Compound & Symmetry & Case & lab value & Method & Remark & Result \\
\hline
kesterite-type ZnCu$_{2}$GeTe$_{4}$ & - & Te-site Si (Si$_{\mathrm{Te}}$), 1 in 16 & - & LDA & doubtful: it includes the strain energy of another functional's geometry & ΔE$_{sub}$ 1.49 eV \\
Zn$_{3}$NaKO$_{4}$ & Cm & neutral Zn vacancy (V$_{\mathrm{Zn}}$) (site 3 of 3), 27-atom cell, from the pure elements & - & r2SCAN+D4 & - & formation energy E$_{f}$ 5.29 eV \\
Sn$_{4}$AuPd$_{2}$ & C2/m & (1 1 0) slab, 3.7 Å film & - & r2SCAN & - & average nearest-neighbor distance 2.609 Å; film thickness t from the outermost nuclear positions 2.558 Å; min. internuclear distance 2.566 Å \\
InAgFr$_{2}$Cl$_{6}$ & Fm$\bar{3}$m & In-site Zn (Zn$_{\mathrm{In}}$), 1 in 4 & - & HSE06 & doubtful & net spin magnetisation per cell 0.250 μB; maximum local spin moment 0.027 μB \\
SrPt3Ga4 & P4/mmm & Ni substituting for Pt (5-fold site), 16.7% Ni & - & HISS & - & near-Fermi-level density of states (DOS, window half-width ≈ 0.4 eV) 0.349 states/eV per atom \\
AlTa$_{2}$C MAX phase & - & Ta-site Ir (Ir$_{\mathrm{Ta}}$), 1 in 16 & - & r2SCAN+rVV10 & - & ΔE$_{sub}$ 2.19 eV \\
Sn$_{3}$Si$_{5}$ & Pmm2 & neutral F interstitial defect (F$_{\mathrm{i}}$), 32-atom cell & - & PBEsol & - & theoretical HOMO-LUMO gap 0.000 eV \\
FeCuSr$_{2}$O$_{3}$S & P4/nmm & - & ordered moment = 3.42 μB (for Fe, 1.5 K, neutron powder diffraction) & PBEsol & - & near-Fermi-level density of states (DOS, window half-width ≈ 0.4 eV) 0.354 states/eV per atom; spin polarization P close to the Fermi level -70.78 %; maximum local spin moment 3.281 μB \\
PdNi$_{5}$Co$_{6}$Fe$_{4}$ & P1 & - & - & HISS & - & near-Fermi-level density of states (DOS, window half-width ≈ 0.4 eV) 0.211 states/eV per atom; spin polarization P close to the Fermi level -5.22 %; maximum local spin moment 3.195 μB \\
MnScLi$_{2}$Se$_{4}$ & P2/m & Se-site Bi (Bi$_{\mathrm{Se}}$) (next to 3 Li, 2 Mn and 1 Sc), 1 in 16 & - & r2SCAN & doubtful: it includes the strain energy of another functional's geometry & ΔE$_{sub}$ 2.26 eV \\
CaTiGeO5 & C2/c & In substituting for Ti, 1 in 4 & - & PBEsol & - & net spin magnetisation per cell 1 μB; maximum local spin moment 0.175 μB \\
PbPdYb & P$\bar{6}$2m & Yb-site Y (Y$_{\mathrm{Yb}}$), 1 in 9 & - & PET-OMat-S (machine-learned potential) & - & ΔE$_{sub}$ -0.12 eV \\
Rh$_{5}$Ru$_{3}$ & Pmm2 & - & - & PBEsol & - & formation energy from the elements 0.01 eV per atom \\
Au$_{3}$Ni$_{3}$Te$_{8}$ & R$\bar{3}$m & Au-site In (In$_{\mathrm{Au}}$) (6-fold site), 1 in 6 & - & PBEsol & - & near-Fermi-level density of states (DOS, window half-width ≈ 0.4 eV) 0.598 states/eV per atom \\
InIr$_{4}$Sc$_{5}$ & P4/mmm & (1 0 1) slab, 9.2 Å film & - & vdW-DF-cx & - & electron work function 2.99 eV \\
RhZrMg$_{2}$ & F$\bar{4}$3m & Mg-site Sn (Sn$_{\mathrm{Mg}}$) (next to 4 Mg and 4 Zr), 1 in 16 & - & r2SCAN & - & ΔE$_{sub}$ -0.99 eV \\